Ag5PdSn2 in Pmm2 by vdW-DF => DOS within ~0.2 eV of EF 0.301 states/eV per atom
CdGeP2 in R3m, +3% biaxial strain in the (0001) plane by PET-OMat-S (machine-learned potential) => total energy per atom referenced to zero strain 15.02 meV atom⁻¹, mean in-plane stress σ∥ (positive = tensile) 3.197 GPa
hafnium(IV) nitride in I-43d, +2.4% biaxial strain parallel to (001) by DFT (PBEsol) => calculated band-gap energy 1.8 eV; vs observed: unstrained Hf3N4 (cubic Th3P4 type, I-43d): band gap = 1.8 eV (nearly direct; spectroscopy combined with theory, soft X-ray spectroscopy)
CoPtPd in P3m1 by WC => DOS within ~0.2 eV of EF 1.043 states/eV per atom, average band velocity magnitude at EF 3.869 10⁵ m/s, degree of spin polarisation around EF -63.16 %, largest atomic spin magnetic moment 1.993 μ_B
hcp iridium, -2% biaxial strain parallel to (0001) by DFT (r2SCAN) => lowest zone-center optical phonon frequency (negative if imaginary) 119.8 cm^-1
Zn6SSe3Te2 in P3m1, at a pressure of 3 GPa by PET-OMat-S (machine-learned potential) => atomic volume 24 A^3/atom
TaW2N3 in P-6m2, uniaxial strain ε = -1% along [0001] by DFT (PBEsol) => cell parameter a 2.885 Å, unit cell dimension c 17.04 Å, ρ_calc 15.96 g/cc, mean NN distance 2.178 Å, d_min(N–first shell) 2.154 Å, largest N–ligand distance in the first coordination shell 2.215 Å
In2PSb in P-4m2 by PET-MAD-S 1.6 (machine-learned potential) => bulk modulus 52 GPa
NaLiTaNbO6 in C2 by MACE-MPA-0 (machine-learned potential) => atomic volume 14 A^3/atom
Na2YAgBr6 in Fm-3m by DFT (PBE) => calculated band-gap energy 2.5 eV
SnPbZr2O6 in Pmm2 by MACE-MPA-0 (machine-learned potential) => lowest zone-center optical phonon frequency (negative if imaginary) -79.67 cm^-1
HfTaC2 in P4/mmm by r²SCAN+rVV10 => heat of formation -1.0 eV/atom
Ba2LaTaO6 in Pmm2 by DFT (LDA) (remark: doubtful: it includes the strain energy of another functional's geometry) => heat of formation -3.3 eV/atom
LiFeS2O8 in C2/m by MACE-MPA-0 (machine-learned potential) => atomic volume 13 A^3/atom
MnCoPtPd in Pmmm by DFT (PBE) => calculated band-gap energy 0.0 eV
GaAlN2 in P3m1, uniaxial ε_[11-20] = +2%, ε⊥ = 0 by DFT (PBEsol) => lowest zone-center optical phonon frequency (negative if imaginary) 182.1 cm^-1, mean electronic dielectric constant ε∞ 5.195, orientationally averaged refractive index in the long-wavelength limit 2.279; vs observed: Al0.5Ga0.5N (alloy, P63mc): electronic permittivity = 4.4 (film, in the basal plane, infrared ellipsometry)
bct silicon in I4/mmm by PW91 => bulk modulus 81 GPa; vs observed: Si (cubic): bulk modulus = 97.8 GPa (single crystal, 293 K, from single-crystal elastic constants)
LiMnF3 in R-3, -1.5% biaxial strain in the (11-20) plane, other dimensions held by DFT (PBEsol) => calculated Eg^dir 2.704 eV
aluminum antimonide in F-43m by DFT (PBE) => ρ_calc 4.101 g/cc, mean NN distance 2.694 Å, cell parameter a 6.222 Å, ⟨dNN⟩ (Sb site, 4-fold coordination) 2.694 Å; vs observed: density = 4.218 g/cm³ (sphalerite), a = 6.136 Å (sphalerite, 298 K)
Fe5Co6Pt2Ni in P4mm by EAM (force field) => GH 71.30 GPa, Young's modulus (Voigt–Reuss–Hill average) 191.9 GPa, elastic tensor component C11 245.2 GPa, elastic tensor component C12 193.8 GPa, elastic tensor component C13 184.4 GPa, elastic tensor component C33 248.3 GPa
Si2GeSn in R3m, uniaxial strain ε = -1.5% along [11-20] by DFT (PBE) => atomic volume 25 A^3/atom
ScTaO4 in P-4m2 by DFT (PBE) => calculated Eg^dir 3.032 eV
TiTaW6 in Pmmm by PET-MAD-S 1.6 (machine-learned potential) => bulk modulus 206 GPa
BiVS4 in P2/m, uniaxial strain ε = -0.75% along [010] by DFT (LDA) (remark: doubtful: the average over energy may be far from the value at the Fermi level itself, and can even change the other way) => DOS within ~0.2 eV of EF 0.359 states/eV per atom
HfSnS2Se2, two-dimensional (2D) nanosheet, keeping the HfTiS2Se2 lattice by AM05 (remark: doubtful) => electron work function 5.3 eV
HfVS4, two-dimensional (2D) nanosheet, +4% in-plane biaxial strain by RPBE => net magnetization 0.2 μB/atom
CuCdScO3 in P3m1 by DFT (r2SCAN) => calculated band-gap energy 0.0 eV
calcium zirconate in P4mm by DFT (PBEsol) => total (electronic + ionic) dielectric constant 40; vs observed: CaZrO3 (perovskite, Pnma): static permittivity = 28 (ceramic)
Mg3ZnS4 in C2/m, +1.2% biaxial strain parallel to (010) by LAK => effective mass of electrons 0.37 m_0
Hf3TiN4 in Imm2 by DFT (LDA) => DOS within ~0.2 eV of EF 0.262 states/eV per atom
TiZr2SiO8 in Cmm2 by PBE+U (remark: without LO-TO splitting) => highest phonon wavenumber at q = 0 (without LO–TO splitting) 789 cm^-1
Pb2HfTiO6 in P4mm, +0.8% biaxial strain parallel to (001) by DFT (PBE) => lattice strain perpendicular to the (001) planes -1.558 %